When chalcopyrite cadmium tin arsenide is calculated with BLYP, the bulk modulus is 39 GPa. We ran BLYP on ZnSO₄·7H₂O (No. 19) and found that its bulk modulus is 22 GPa. We ran revPBE, Reuss's bound, as under hydrostatic pressure on rutile zinc fluoride and found that its bulk modulus is 78 GPa. Measurements on ZnF2 (P42/mnm) find a bulk modulus of 105.2 GPa (adiabatic). When Cs₂W₃O₉(TeO₃) (No. 173) is calculated with rev-vdW-DF2, the bulk modulus is 58 GPa. We ran r2SCAN+U, Reuss's bound at 300 K on spinel MnFe2O4 (Fd-3m) and found that its bulk modulus is 166 GPa. In the lab, it shows a bulk modulus of 185 GPa (spinel). We ran r2SCAN0 on antifluorite magnesium germanide (No. 225) and found that its bulk modulus is 58 GPa. In the lab, Mg2Ge (Fm-3m) shows a bulk modulus of 54.6 GPa (single crystal, from measured single-crystal elastic constants). When rutile iron(II) fluoride (No. 136) is calculated with r2SCAN+U, Reuss's bound at 300 K, the bulk modulus is 105 GPa. When FeF2 (P42/mnm) is measured, the bulk modulus is 100 GPa (rutile, single crystal, 298 K, isothermal, K' fixed at 4.65, X-ray diffraction compression). We ran BEEF-vdW on zinc-blende boron nitride and found that its bulk modulus is 367 GPa. In the lab, it shows a bulk modulus of 400 GPa (zinc blende, 300 K, adiabatic, derived from elastic constants). When CaB₃O₃(OH)₅·4H₂O (No. 14) is calculated with rev-vdW-DF2 (remark: it relaxed far from the starting structure), the bulk modulus is 34 GPa. When NdB6 (Pm-3m) is calculated with PBE+D3, the bulk modulus is 182 GPa. Experimentally, NdB6 (Pm-3m) has a bulk modulus of 205 GPa (single crystal, 200 K, ultrasonic). When 2H-tin disulfide is calculated with vdW-DF3-opt2, Reuss's bound, as under hydrostatic pressure, the bulk modulus is 27 GPa. In experiments on SnS2 (P-3m1), the bulk modulus is 27.9 GPa. We ran DFT-PBEsol on xenotime-type lutetium phosphate and found that its bulk modulus is 157 GPa. In the lab, LuPO4 (I41/amd) shows a bulk modulus of 169.3 GPa (Hill average of elastic constants measured by Brillouin scattering).